Calculated properties

compound & space group & case & experiment & method & remark & result \\
\hline
WNbV$_{2}$O$_{8}$ & Imm2 & - & - & DFT (PBE) & - & computed E$_{gap}$ 0.00 eV \\
Al$_{3}$Cu$_{2}$Ni & P-3m1 & (10-10)-oriented surface, 7.1 Å thick & - & DFT (PBE) & - & work function Φ 4.36 eV \\
NaCl-type tin monoarsenide & - & (001)-oriented surface, 11.4 Å thick & - & DFT (PBEsol) & - & work function Φ 4.66 eV \\
Al$_{2}$TeSe & R3m & neutral Li in an interstitial position (Li$_{\mathrm{i}}$), 28-atom host supercell & - & PBE+D3(BJ) & - & largest displacement magnitude among host-lattice atoms 0.111 Å \\
hexagonal ReB2 & P63/mmc & Se substituting for B, 1 in 16 & - & DFT (PBE) & - & D(E) averaged from about 0.4 eV below to about 0.4 eV above E$_{F}$ 0.163 states/eV per atom \\
Sb4Se3Te3 & C2/m & sheet, 2 layers & - & PBE+D3 & doubtful: the gap is so narrow that the bands may be inverted & electron effective mass 0.10 m_e \\
In2Ga2AlP5 & R3m & - & - & PET-OMat-S (machine-learned potential) & - & elastic constant C$_{44}$ 34.39 GPa; ν$_{H}$ 0.263; estimated Vickers hardness (empirical correlation) 5.819 GPa; aggregate compressional wave velocity V$_{P}$ 5.492 km/s; polycrystalline shear wave velocity 3.115 km/s; θ$_{D}$ from elastic constants 362.4 K \\
CaSrPCl & P4/mmm & (110)-oriented surface, 15.2 Å thick & - & DFT (r2SCAN) & - & ionization potential 3.41 eV \\
HfZrTi2O8 & Imm2 & - & - & PBE0 & doubtful: it includes the strain energy of another functional's geometry & energy relative to the composition-weighted average of ZrTiO$_{4}$ and HfTiO$_{4}$ in their I41md forms 0.424 meV per atom \\
SnSi$_{3}$C$_{2}$Ge$_{2}$ & Pm & - & - & DFT (PBE) & - & atomic volume 16.8 Å3/atom \\
zirconium(III) nitride (ZrN) & P6$_{3}$/mmc & (10-10)-oriented surface, 11.0 Å thick & - & DFT (PBEsol) & - & ⟨d$_{NN}$⟩ 2.241 Å; vertical distance between the film's topmost and bottommost nuclei 9.479 Å; shortest interatomic contact 2.170 Å \\
La3SiI5 & P-1 & (010) surface, 8.7 Å film & - & DFT (PBEsol) & - & ionization potential 3.94 eV \\
SnSiO$_{4}$ & Pnc2 & - & - & PBE+D3 & doubtful & hole effective mass (harmonic mean over directions) 1.945 m_e \\
AlGaPAs & R3m & Ge replacing Al (GeAl), 1 out of 7 & - & rSCAN & doubtful: it includes the strain energy of another functional's geometry & substitution energy 2.32 eV \\
gadolinium(III) nitride (GdN) & Fm-3m & (001)-oriented surface, 19.7 Å thick & GdN (Fm-3m): band gap 0.95 eV (film, 95 nm, optical absorption) & DFT (PBE) & - & computed E$_{gap}$ 0.00 eV \\
phenacite-type trigermanium tetranitride & - & vanadium replacing Ge, 1 out of 12 & - & DFT (r2SCAN) & - & net magnetic moment of the simulation cell (spin only) 1 μB; max. atomic spin moment m$_{s}$ 0.957 μB \\
zinc-blende ScN & F-43m & - & ScN (rock-salt, Fm-3m): smallest direct gap 2.1 eV & hybrid DFT (HSE06) & - & computed E$_{g}$ (direct) 3.655 eV \\
titanous chloride (TiCl$_{3}$) & - & Sn replacing Ti (SnTi) in a sheet, dopant: Sn, 12.5% & - & RPBE & - & ionization potential 5.14 eV \\
Cd$_{2}$Mg$_{3}$O$_{5}$ & Immm & (010)-oriented surface, 8.9 Å thick & - & DFT (PBEsol) & - & computed E$_{g}$ (direct) 1.700 eV \\
Ga$_{2}$Co$_{5}$FeTi$_{4}$ & Amm2 & - & - & SevenNet-0 (machine-learned potential) & - & Hill shear modulus 43.55 GPa; Hill-averaged Young's modulus 120.4 GPa; maximum zone-centre phonon frequency ω$_{max}$ of the modelled cell 339.0 cm⁻¹; energy relative to the composition-weighted average of Ti$_{2}$Fe$_{3}$Ga and Ti$_{2}$Co$_{3}$Ga in their P63/mmc forms -3.893 meV per atom; ν$_{H}$ 0.383; aggregate compressional wave velocity V$_{P}$ 5.617 km/s \\
Ni$_{3}$Pt$_{2}$Co & C2/m & (100)-oriented surface, 12.8 Å thick & - & DFT (PBE) & - & total magnetic moment per atom 0.78 μB per atom \\
Al$_{3}$Ga$_{4}$As$_{7}$ & Cm & neutral vacant Ga site (VGa) (site 4 of 4), relative to the pure elements, supercell of 42 atoms & - & MACE-MPA-0 (machine-learned potential) & - & E$_{form}$ 3.02 eV \\
Zn$_{5}$Mg$_{3}$Te$_{8}$ & Pmm2 & neutral vacant Zn site (VZn) (site 1 of 3), 32-atom host supercell & - & DFT (PBEsol) & - & average outward displacement of the defect's nearest neighbors -0.196 Å; largest displacement magnitude among host-lattice atoms 0.301 Å \\
rocksalt silver monobromide & - & - & volume 24.07 Å³/atom (diffraction) & GFN1-xTB (tight binding) & - & atomic volume 25.1 Å3/atom \\
Ga$_{2}$AsSb & P3m1 & - & - & SevenNet-l3i5 (machine-learned potential) & - & enthalpy of formation -0.20 eV atom⁻¹ \\
NbSSe & Pm & neutral H in an interstitial position (H$_{\mathrm{i}}$), 36-atom host supercell & - & DFT (r2SCAN) & - & D(E) averaged from about 0.4 eV below to about 0.4 eV above E$_{F}$ 0.519 states/eV per atom \\
NbTaO$_{5}$ & P2$_{1}$/m & (010)-oriented surface, 9.6 Å thick & - & PET-OMAD-S (machine-learned potential) & - & specific surface energy 0.81 J/m² \\
MoSiC$_{2}$ & P-4m2 & - & - & DFT (LDA) & - & D(E) averaged from about 0.4 eV below to about 0.4 eV above E$_{F}$ 0.635 states/eV per atom \\
Cd$_{4}$S$_{3}$Se & P3m1 & neutral vacant S site (VS) (site 3 of 3), relative to the pure elements, supercell of 32 atoms & - & PBE+D2 & doubtful: it includes the strain energy of another functional's geometry & E$_{form}$ 2.43 eV \\
Al$_{3}$GaP$_{2}$As$_{2}$ & P1 & Ti replacing Al (TiAl) (next to 1 As and 3 P), 1 out of 12 & - & LAK & doubtful: the cell isn't fully relaxed & net magnetic moment of the simulation cell (spin only) 1 μB; max. atomic spin moment m$_{s}$ 0.876 μB \\
inverse Heusler AlCoMn$_{2}$ & F-43m & (110)-oriented surface, 4.0 Å thick & - & DFT (PBEsol) & - & ⟨d$_{NN}$⟩ 2.486 Å; vertical distance between the film's topmost and bottommost nuclei 2.956 Å; shortest interatomic contact 2.456 Å \\
GaAlP$_{2}$ & P-4m2 & As replacing P (AsP), 1 out of 16 & - & MACE-MPA-0 (machine-learned potential) & - & substitution energy 0.21 eV \\